r2SCAN predicts that Zn3MgO4 [Cm, no. 8] (+3.6% shear deformation between [010] and [100]) has a calculated bandgap of 1.77 eV. When Mg0.25Zn0.75O (alloy, wurtzite, P63mc) is measured, the band gap is 3.8 eV (film, 300 K, optical absorption).

r2SCAN predicts that Cd2Cu3Co3N2 [P-4m2, no. 115] (+0.8% biaxial strain parallel to (001)) (remark: doubtful) has an average volume per atom of 11.7 Å3/atom.